Simulation summary

Compound & Symmetry & Case & Theory & Calculated band gap [eV] & lab value \\
\hline
elemental silver & R-3m & - & LDA (VWN) & 0.00 & Ag (Fm-3m): band gap 0 eV (a metal, no gap) \\
potassium hexafluoromolybdate(III) & Fm-3m & at 5 GPa & HSE06@PBE & 3.19 & - \\
barium antimonide Ba$_2$Sb & I4/mmm & [110]–[001] shear strain: +1.8% & GGA-PBEsol & 0.00 & - \\
barium zirconium titanium oxide Ba$_2$ZrTiO$_6$ & P4mm & -3% isotropic strain within the (110) plane & HSEsol & 3.95 & unstrained Ba2ZrTiO6 (alloy, Pm-3m): band gap 3.3 eV (diffuse reflectance) \\